Ga₂Ge₂Te₅ (P3̄m1), biaxially strained by +2% in the (0001) plane
functional: rev-vdW-DF2
mean in-plane stress, positive in tension: 1.299 GPa

C₆Nb₃Si₂Ta (P3m1)
functional: DFT-PBEsol
remark: doubtful: it includes the strain energy of another functional's geometry
energy of formation: 0.05 eV per atom

Ga₂Se₃ (R3̄m)
functional: DFT (LDA)
volume: 20.5 Å³ per atom
experiment: Ga2Se3 (Cc): volume 24.56 Å³/atom (diffraction)

AsGa₂In₄Sb₅ (P3m1)
functional: PET-OMAD-S (machine-learned potential)
shear modulus (Hill average): 21.31 GPa
Young's modulus (Hill average): 55.11 GPa
elastic constant C11: 72.50 GPa
elastic constant C12: 32.35 GPa
elastic constant C13: 25.05 GPa
elastic constant C33: 90.38 GPa

Al₄GaSb₅ (R3m), biaxially strained by +1.5% in the (0001) plane
functional: DFT-PBE
volume: 30.9 Å³ per atom

CrN₂Ti (Pmm2)
functional: SevenNet-l3i5 (machine-learned potential)
volume: 8.9 Å³ per atom

BaPbTi2O6 (P4mm)
functional: r2SCAN0
calculated smallest direct gap: 4.521 eV

Ge₃O₈Sn (Immm)
functional: DFT-PBEsol
remark: doubtful
static permittivity: 15.7

BCoFe (Ima2)
functional: MACE-MPA-0 (machine-learned potential)
remark: without LO-TO splitting
top optical phonon: 510 cm⁻¹

K₄O₄Sn (P1̄), biaxially strained by -1% in the (001) plane
functional: HSE06@PBE
calculated band gap: 4.11 eV

Cl₃KNa₂ (Immm), uniaxially strained by +2% along [100]
functional: DFT-PBEsol
volume: 24.9 Å³ per atom

cubic BiNa₃
functional: DFT-PBE
volume: 28.5 Å³ per atom

CGe₃Si₂ (I4̄m2)
functional: DFT-r2SCAN
remark: without LO-TO splitting
top optical phonon: 551 cm⁻¹

WSe2, sheet
functional: HSE03
calculated band gap: 2.01 eV

TiNbCu6 (Pmm2)
functional: AM05
volume: 12.5 Å³ per atom

HfO₄Zr (P2₁/c), uniaxially strained by -2.25% along [001]
functional: DFT-PBEsol
lattice constant a: 5.780 Å
lattice constant b: 4.914 Å
lattice constant c: 5.685 Å
density: 7.382 g/cm³
mean distance to the nearest neighbour: 2.082 Å
shortest distance from Hf to its first shell of neighbours: 2.079 Å

InP, uniaxially strained by -1.5% along [110]
functional: r2SCAN+D3(BJ)
energy relative to the unstrained cell: 1.763 meV/atom
uniaxial stress, positive in tension: -1.448 GPa

ZrNb3C2N2 (P3m1)
functional: LAK
density of states within about 0.4 eV of the Fermi level: 0.343 states/eV per atom

wurtzite GaAs (P63mc)
functional: DFT-PBEsol
calculated band gap: 0.66 eV
experiment: GaAs (phase not stated): band gap 1.42 eV (298 K, direct, intrinsic)

AlLa₂O₆Sc (R3̄), biaxially strained by -0.8% in the (0001) plane
functional: SevenNet-l3i5+D3(BJ) (machine-learned potential)
volume: 12.0 Å³ per atom

B₄InP₅ (Cm)
functional: GFN1-xTB (tight binding)
calculated smallest direct gap: 0.455 eV

Pb₂SSe (R3̄m)
functional: DFT-PBEsol
calculated smallest direct gap: 0.179 eV
experiment: PbS0.5Se0.5 (alloy, Fm-3m): band gap 0.33 eV (300 K)

IPTi (P3m1)
functional: DFT (LDA)
mean electron mass: 0.76 electron masses

O₆SnSr₂Zr (Fm3̄m)
functional: DFT-PBE
calculated smallest direct gap: 4.283 eV